Task: estimate the PBEsol ΔSCF, scaled to measurement result for SrLaBrF$_4$ in R3m.
Answer: energy of Ce³⁺'s lowest 4f-5d absorption 4.66 eV and energy of Ce³⁺'s 5d-4f emission 4.22 eV